Calculated properties

La3ScIn4 in I4mm; SevenNet-0 (machine-learned potential); atomic volume: 29.2 A^3/atom
In2Au2PdSb in No. 115; DFT-LDA; atomic volume: 21.6 A^3/atom
LuF3 in No. 221; PET-OMat-S (machine-learned potential); atomic volume: 19.2 A^3/atom
Ti2BiLiO6 in No. 25, ε_[100] = +2.4%, uniaxial; SevenNet-0 (machine-learned potential); atomic volume: 13.8 A^3/atom
ZrTi3Si2Ge2 in Pm, -0.8% biaxial strain in the (010) plane; DFT (PBE); atomic volume: 16.2 A^3/atom
Nb4C2PS in P-6m2, +1.2% biaxial strain in the (0001) plane; DFT (PBE); atomic volume: 13.9 A^3/atom
Al3GaIn2N6 in No. 8, ε_[010] = +1.6%, uniaxial; DFT (PBEsol); atomic volume: 12.3 A^3/atom
ZrHf2S5Se in No. 156, +1.5% equibiaxial strain in (0001); r²SCAN+D3(BJ); atomic volume: 23.4 A^3/atom
BaCaPI in Pmm2; DFT (PBE); atomic volume: 44.9 A^3/atom
WTa2CN2 in No. 38, +0.8% equibiaxial strain in (100); DFT (PBEsol); atomic volume: 10.7 A^3/atom
Bi2O3 in Fdd2; r2SCAN meta-GGA; atomic volume: 17.8 A^3/atom; vs experimental value: Bi2O3 (P-421c): volume = 16.88 Å³/atom (diffraction)
MgCo6Ge3Si3 in P-6m2, at 6 GPa; PET-OMAD-S (machine-learned potential); atomic volume: 11.7 A^3/atom